DFT results

[r²SCANh] hexagonal GdAgGe (P-62m, no. 189): atomic volume = 21 Å3/atom [measured: volume 20.92 Å³/atom (diffraction)]
[LAK] cubic yttrium sesquioxide: longitudinal velocity of sound = 6.90 km s⁻¹, transverse sound speed cT = 3.67 km s⁻¹, ΘD = 491 K [measured: longitudinal speed of sound 6.88 km/s (at room temperature, by a pulse-echo method, on a polycrystal), transverse speed of sound 3.67 km/s (polycrystal, 99.99% dense, ultrasonic pulse-echo), Debye temperature 465 K (cubic, single crystal)]